First-principles data

Within the study of adsorption in HSE06 (starting from r2SCAN's structures), the (20-21) surface of LaPd6Ga4 [P-6m2] is found to have an E_ads(H) from HSE06 of -0.54 eV, a HSE06 adsorption energy of CO of -1.35 eV and a HSE06 adsorption energy difference E_ads(H) − E_ads(CO) of 0.81 eV. Within r2SCAN meta-GGA, CoRuCu [P3m1, no. 156] is found to have a D_calc of 10.15 g/cc, a signed distance to the hull of all other phases (positive above) of 151 meV atom⁻¹, a cohesive energy of the solid of 4.82 eV atom⁻¹ and a DOS at the Fermi level of 0.83 per eV per atom. ordered Na2Ba0.75Sr0.25MgP2O8 [P-3, no. 147] was studied in r2SCAN meta-GGA, where its enthalpy of formation equals -2.81 eV atom⁻¹. Within GGA-PBEsol, the (210) SrLa2BeN3 surface [P4/mmm, no. 123] is found to have an E_surf of 0.79 J m-2. Within r2SCANh, YHf2ZrN5 [Cmcm, no. 63] is found to have an enthalpy of formation of -1.95 eV atom⁻¹. Within r2SCAN+rVV10, the (100) BSCl surface [Pnma, no. 62] is found to have an E_surf of 0.14 J m-2. NaCaBiMoO6 [P2_1, no. 4] was studied in r2SCAN meta-GGA, where its magnetization M equals 0.00 μ_B/atom. ternary skutterudite Rh2Ge3Se3 [R-3, no. 148] was studied in r2SCAN meta-GGA, where its cell volume per atom equals 19.8 Å³ per atom. Within r2SCAN+rVV10, Ag2ZnSnS4 [Pc] is found to have an enthalpy of formation of -0.48 eV atom⁻¹. Within r2SCAN+rVV10, Na3TlLa3YSe8 [R-3m, no. 166] is found to have a cell volume per atom of 28.3 Å³ per atom. Within r2SCAN+rVV10, Rb5Li4CuMg2Zn3TeS9 [P1, no. 1] is found to have a cell volume per atom of 22.5 Å³ per atom. Ru6PdPt6Cu3Au5 [Cm, no. 8] was studied in r2SCAN meta-GGA, where its shear modulus μ equals 64 GPa and its Young's modulus equals 174 GPa. MnNiAs [P-62m, no. 189] was studied in r2SCAN meta-GGA, where its calculated E_gap equals 0.00 eV. PrNiO3 perovskite [Pnma, no. 62] was studied in r2SCAN+U, where its cell volume per atom equals 11.3 Å³ per atom. Experimentally, it has a volume of 11.11 Å³/atom (diffraction). Hf3W2(PO4)6 [R3, no. 146] was studied in r2SCAN+U, where its cell volume per atom equals 13.9 Å³ per atom. the (0001) Dy3Co11B4 surface [P6/mmm, no. 191] was studied in PET-MAD, where its adsorption energy of intact NH3 from a machine-learned potential, with geometries optimized by the same potential equals -1.19 eV. Within r2SCAN meta-GGA, Ni5ZnTe2 [I4/mmm, no. 139] is found to have a D_calc of 7.54 g/cc, a signed distance to the hull of all other phases (positive above) of 16 meV atom⁻¹, a cohesive energy of the solid of 3.84 eV atom⁻¹ and a DOS at the Fermi level of 0.58 per eV per atom. Ba2Cd(PO4)2 [R-3m] was studied in r2SCAN meta-GGA, where its enthalpy of formation equals -2.71 eV atom⁻¹. RbKBa5Nb8O26 [P2/m, no. 10] was studied in r2SCAN meta-GGA, where its D_calc equals 5.08 g/cc and its cohesive energy of the solid equals 6.37 eV atom⁻¹. Within r2SCAN+rVV10, Ge2TeI2 [R-3m, no. 166] is found to have a D_calc of 5.48 g/cc, a signed distance to the hull of all other phases (positive above) of 35 meV atom⁻¹ and a cohesive energy of the solid of 2.86 eV atom⁻¹. Within r2SCAN meta-GGA, Si39C41 [Pm, no. 6] is found to have a high-frequency dielectric constant ε_∞ (r2SCAN) of 6.66. Tl2CuVSe4 [Fddd, no. 70] was studied in r2SCAN+rVV10, where its magnetization M equals 0.00 μ_B/atom. Rh7Sn [Fm-3m] was studied in r2SCAN meta-GGA, where its cell volume per atom equals 14.4 Å³ per atom. Within r2SCANh, TlCuMg24Cd6S32 [P-43m] is found to have a cell volume per atom of 23.1 Å³ per atom.